Simulation summary

Q: What does mBJ give for chalcopyrite beryllium silicon nitride (under biaxial strain of +2% in the (110) plane, other dimensions fixed)?
A: The calculated electronic band gap is 5.09 eV.

Task: estimate the PBEsol result for tetragonal Cu4Lu4O4SSe3 [P4mm] (lattice parameters set to La4Cu4O4SSe3 values).
Answer: calculated minimum direct band gap 0.462 eV

Task: estimate the r2SCAN+rVV10 result for triclinic GaAl7Sr2S14 [P1].
Answer: mean atomic volume 24.0 Å^3/atom

Task: estimate the SG4 result for KNaGe2H6 [Pm].
Answer: transverse wave speed cT in a polycrystalline solid 1.830 km/s and elastic Debye temperature θD 247.6 K

Task: estimate the vdW-DF3-opt2 result for hR24-tungsten triboride [R-3m].
Answer: mean atomic volume 9.2 Å^3/atom

Q: What does LC-ωPBE give for LaAl4AgS8 [R3m]?
A: The calculated minimum direct band gap is 7.483 eV.

Q: What does HSE12s give for rhombohedral Zn2IrSr [R3m] (under biaxial strain of -4.5% in the (0001) plane, other dimensions fixed)?
A: The mean density of states in a window of roughly ±0.2 eV centred on EF is 0.280 states/eV per atom, the average band velocity magnitude at EF is 5.632 10⁵ m/s, the total energy per atom referenced to zero strain is 68.40 meV atom⁻¹ and the avg. in-plane stress (+ = tension) is -11.58 GPa.

Q: What does PBEsol give for cubic AlN (aluminum nitride) [Fm-3m]?
A: The mean atomic volume is 8.3 Å^3/atom.
Experimentally, AlN (P63mc) has a volume of 10.43 Å³/atom (diffraction).

Q: What does r2SCAN give for orthorhombic AgIrCaBaN [Imma] ((001) in-plane biaxial strain of -1%)?
A: The maximum distance from Ag to its first-shell neighbors is 3.303 Å and the strain perpendicular to the (001) plane is 0.954 %.

Task: estimate the BEEF-vdW result for CuInGa4O8 [F-43m].
Answer: net spin moment 0.01 Bohr magnetons per atom

Task: estimate the r2SCAN+rVV10 result for tetragonal MoNaLiSe4 [I-4].
Answer: mean atomic volume 30.2 Å^3/atom

Q: What does PET-MAD-S 1.6 (machine-learned potential) give for ZrV2C2 [R-3m]?
A: The frequency of the lowest Γ-point optical mode (negative values denote imaginary frequencies) is 129.9 cm-1.

Q: What does Stillinger-Weber (force field) give for Zn2SSe [I-42d] (-0.5% biaxial strain in the (110) plane)?
A: The frequency of the lowest Γ-point optical mode (negative values denote imaginary frequencies) is 124.0 cm-1.

Task: estimate the r2SCAN result for monoclinic ZnHg2PbSe4 [Pm] (remark: without LO-TO splitting).
Answer: maximum zone-center phonon frequency (no LO-TO splitting) 206 cm-1

Q: What does BEEF-vdW give for TaSi2CGe2 [Imm2]?
A: The mean atomic volume is 18.1 Å^3/atom.

Q: What does vdW-DF-cx give for trigonal MoNb2TiN4 [P3m1] (remark: doubtful: it includes the strain energy of another functional's geometry)?
A: The ΔEf is -1.43 eV per atom.

Task: estimate the MVS result for alpha-CrSr2O4.
Answer: net spin moment 0.29 Bohr magnetons per atom

Q: What does HSE06 give for Ga3SnCN3 [Pm]?
A: The calculated electronic band gap is 1.77 eV.

Task: estimate the LDA result for hexagonal MoRe2S4Se2 [P-6m2] (remark: doubtful: it includes the strain energy of another functional's geometry).
Answer: ΔEf -0.53 eV per atom

Task: estimate the SG4 result for tetragonal RhZrHf2 [P4/mmm] (under uniaxial strain of -1.6% in the [110] direction).
Answer: mean atomic volume 19.1 Å^3/atom

Task: estimate the rVV10 result for orthorhombic Pt5Ta [Cmmm] (at 4 gigapascals).
Answer: calculated electronic band gap 0.00 eV

Q: What does HSE06 give for monoclinic In4As2NP [Cm] (under uniaxial strain of +3% in the [001] direction)?
A: The mean atomic volume is 24.3 Å^3/atom.

Q: What does HSE06+D3(BJ) give for HfZrTiS6 [Cm]?
A: The mean atomic volume is 20.2 Å^3/atom.

Task: estimate the PBEsol result for NaBiHf2O6 [Imm2].
Answer: relative permittivity εr (electronic contribution, averaged over directions) 5.361, zero-frequency electronic refractive index (directional average) 2.315 and frequency of the lowest Γ-point optical mode (negative values denote imaginary frequencies) 17.15 cm-1

Task: estimate the HSE06 result for cubic CuAuBa2 [Fm-3m].
Answer: νH 0.289, longitudinal sound velocity vl (polycrystalline) 2.490 km/s, transverse wave speed cT in a polycrystalline solid 1.356 km/s and elastic Debye temperature θD 141.5 K

Q: What does evGW@r2SCAN give for SeOF2 [Pca21]?
A: The calculated minimum direct band gap is 7.956 eV.

Task: estimate the WC result for cubic BiTe (bismuth monotelluride) [Fm-3m] (lattice parameters set to InTe values).
Answer: mean density of states in a window of roughly ±0.2 eV centred on EF 0.711 states/eV per atom and average band velocity magnitude at EF 13.02 10⁵ m/s

Q: What does PBEsol give for cubic ZrMg6S8 [Fm-3m]?
A: The incompressibility is 67 GPa.

Q: What does HSE06 give for AgCuAsO4 [I-4] (+4.5% shear strain between [100] and [001]) (remark: without LO-TO splitting)?
A: The maximum zone-center phonon frequency (no LO-TO splitting) is 836 cm-1.

Task: estimate the r2SCAN result for Ta2Al3 [C2/m].
Answer: mean atomic volume 16.4 Å^3/atom

Q: What does vdW-DF-cx give for BaSrAuZn [R3m]?
A: The mean density of states in a window of roughly ±0.2 eV centred on EF is 0.861 states/eV per atom and the average band velocity magnitude at EF is 3.662 10⁵ m/s.

Task: estimate the PET-OMat-S (machine-learned potential) result for tetragonal Zr2Si (dizirconium silicide) [I4/mcm].
Answer: frequency of the lowest Γ-point optical mode (negative values denote imaginary frequencies) 140.3 cm-1